According to HSE06@PBE, tetragonal WO₃ in P4/nmm has a calculated band gap of 2.21 eV. Experimentally, WO3 (phase not stated) has a band gap of 2.8 eV (orthorhombic). At the HSE06@PBE level, cubic Tl₂MoKF₆ in Fm-3m shows a calculated band gap of 1.93 eV. At the GW (G0W0@PBE) level, rhombohedral ZnSiN₂ in R3m shows a calculated band gap of 1.81 eV. At the RPBE level, tetragonal ordered Hf₀.₅Zr₀.₅Se₂ in P-4m2 shows a calculated band gap of 0.41 eV. At the LDA level, ScGaO3 in R32 (+2.4% biaxial strain in the (0001) plane) shows a calculated band gap of 3.06 eV. According to AM05, GeSi3O8 in P3 (-2.4% biaxial strain in the (0001) plane) has a calculated band gap of 4.63 eV. At the LDA level, RbKH4N2 in Pm (-1.5% uniaxial strain along [100]) shows a calculated band gap of 2.09 eV. At the r2SCAN level, monoclinic ordered Ta₀.₅Nb₀.₅Si₂ in P2 (+3.38% [001]/[100] shear strain) shows a calculated band gap of 0.00 eV. According to PBE, V3Mn in Cmmm (+1.2% uniaxial strain along [001]) has a calculated band gap of 0.00 eV. At the PBE level, Ba2HfTiO6 in Fm-3m shows a calculated band gap of 2.40 eV. Measurements on BaHf0.5Ti0.5O3 (alloy, amorphous) find an optical gap of 4.6 eV (film, spectroscopic ellipsometry). At the HSE06@PBE level, Cd4HgTe5 in Imm2 (+1% uniaxial strain along [100]) shows a calculated band gap of 0.97 eV. In experiments on unstrained Cd4HgTe5 (alloy, F-43m), the band gap is 1.05 eV (300 K, optical transmission). At the SCAN level, cubic Ta₂Hf in Fd-3m shows a calculated band gap of 0.00 eV. At the GW (G0W0@PBE) level, monoclinic ordered GeS₀.₂₅Se₀.₂₅Te₀.₅ in Pm shows a calculated band gap of 0.69 eV. At the PBE level, rhombohedral Ga₂Se₃ in R-3c (P = 0.5 GPa) shows a calculated band gap of 0.00 eV. Experimentally, Ga2Se3 (phase not stated) at ambient pressure has a band gap of 2.0 eV. At the GW (G0W0@PBE) level, rhombohedral GaZnPS in R3m shows a calculated band gap of 2.80 eV. According to B3LYP, triclinic InYSiGeO₇ in P1 has a calculated band gap of 5.11 eV.